Computed values

Sc4SnSe3 (Cmmm, #65), -1.5% isotropic strain within the (010) plane; r²SCAN+SOC; calculated energy gap: 0.00 eV
NbWCo10 (P312, #149), under 3 GPa pressure; GGA-PBEsol; calculated energy gap: 0.00 eV
Y5Ti3Sb8 (R-3m, #166); r²SCAN; calculated energy gap: 0.00 eV
Pd12CoSn3 (P4/mmm, #123); GGA-PBEsol; calculated energy gap: 0.00 eV
SrTlO6I (P312, #149), uniaxial [1-100] strain of -3%; HSE; calculated energy gap: 3.43 eV
K2MgCl2I2 (I4/mmm), at 1.5 GPa; AM05; calculated energy gap: 3.77 eV
CrWNi10 (Cm); HSE; calculated energy gap: 0.00 eV
La3NdTe4Cl4 (P-1, #2); HSE; calculated energy gap: 1.09 eV
ordered InGaS2.5Se0.5 (C2, #5); B1WC; calculated energy gap: 0.89 eV
ordered PbHf0.5Ti0.5O3 (P4/mmm, #123); mBJ; calculated energy gap: 2.39 eV
C4H12I4N2 (P-1, #2), under 1.5 GPa pressure; r²SCAN; calculated energy gap: 1.93 eV
Cd3PbS3Se (Amm2); r²SCANh; calculated energy gap: 1.66 eV
Ag3NO4 (P-43m, #215); HSE (remark: doubtful); calculated energy gap: 1.07 eV
NiAuPd3Al (P-6m2, #187); optPBE-vdW; calculated energy gap: 0.00 eV
Ce2Ir3PdSi4 (P-4m2, #115), under 2.5 GPa pressure; GGA-PBEsol; calculated energy gap: 0.00 eV
In2Al2BP5 (Cm), +2.4% biaxial strain in the (010) plane; HSE; calculated energy gap: 1.52 eV
wolframite-type nickel molybdate; HSE; calculated energy gap: 2.82 eV [experimental value: band gap = 1.7 eV (polycrystal, 295 K, optical reflectance edge)]
Ba2SrSn2O7 (I4/mmm, #139), under 10 GPa pressure; r²SCAN; calculated energy gap: 3.51 eV
SrAg3Al2 (P6/mmm); HSE; calculated energy gap: 0.00 eV
CuNiO2 (Pmmm, #47), uniaxial strain ∥ [010]: +1%, transverse dimensions constant; HSE; calculated energy gap: 0.00 eV [experimental value: CuNiO2 (phase not stated): band gap = 2.4 eV (sol-gel film on p-Si)]
GeBi2Sb2S7 (P-3m1, #164); rVV10; calculated energy gap: 0.48 eV
HfCuIr2Co2Al2 (P-4m2, #115); r²SCAN; calculated energy gap: 0.00 eV
In3AuAl3Ge2 (P-62m, #189), +2.4% isotropic strain within the (10-10) plane; HSE; calculated energy gap: 0.00 eV
ordered Bi2S0.5Se0.5Te2 (R3m, #160), uniaxial [11-20] strain of -1%; HSE; calculated energy gap: 0.51 eV
Pb4GeS5 (I4), -1.6% biaxial strain in the (001) plane; mTASK; calculated energy gap: 1.55 eV
MnAg2 (Pnma); GGA-PBEsol; calculated energy gap: 0.00 eV
Zn3Se2Te (I-4m2, #119), uniaxial [100] strain of +1%; HSE; calculated energy gap: 1.99 eV
Na2Cu2CrTe4 (C2/m, #12); HSE; calculated energy gap: 0.00 eV
α-cristobalite GeO2 (P41212); evGW0@r²SCAN; calculated energy gap: 6.80 eV [experimental value: GeO2 (rutile, P42/mnm): band gap = 4.68 eV]
BaCd2Al (Cmcm, #63); r²SCAN; calculated energy gap: 0.00 eV
TaVAl6 (Cmmm, #65); BEEF-vdW; calculated energy gap: 0.00 eV
TiTaSnS6 (Cm, #8), keeping the HfTaSnS6 lattice; HSE; calculated energy gap: 0.00 eV